Measurements on NaBiS2 (alloy, Fm-3m) find a band gap of 1.4 eV (nanostructure, optical absorption).
Task: estimate the HSE06 result for sodium bismuth disulfide (P-6m2, No. 187).
Answer: theoretical direct gap Eg,dir 2.505 eV

In experiments on Hf3N4 (cubic (c-Hf3N4), I-43d), the band gap is 1.8 eV.
Q: What does HSE06@PBE give for Hf3N4 (I-43d)?
A: The theoretical direct gap Eg,dir is 3.061 eV.

Q: What does HSE06@PBE give for HfZr₄O₁₀ (I4/m, No. 87) ((001) plane strained biaxially by -0.75%)?
A: The theoretical direct gap Eg,dir is 5.745 eV.

Experimentally, CdS (cubic, F-43m) has a band gap of 2.41 eV.
Q: What does PBEsol give for CdS (P63mc)?
A: The theoretical direct gap Eg,dir is 0.985 eV.

In experiments on HgTe (F-43m), the band gap is 0.0 eV (300 K).
Task: estimate the PBEsol0 result for wurtzite HgTe (P63mc) (remark: doubtful: the k-mesh, or the interpolation on it, may be too coarse).
Answer: theoretical direct gap Eg,dir 0.617 eV

Task: estimate the PBEsol result for a sheet of Ge₂PBr (under an in-plane biaxial strain of +1%).
Answer: theoretical direct gap Eg,dir 1.109 eV

Q: What does GW (G0W0 from PBE) give for Ti₃SiO₈ (C2/m, No. 12) ((001) plane strained biaxially by +1%)?
A: The theoretical direct gap Eg,dir is 2.820 eV.

Q: What does PBE give for MgHg₄Te₅ (I-4m2, No. 119) ([110], [001] shear strain component = +1.5%) (remark: doubtful: the gap is so narrow that the bands may be crossed or inverted)?
A: The theoretical direct gap Eg,dir is 0.043 eV.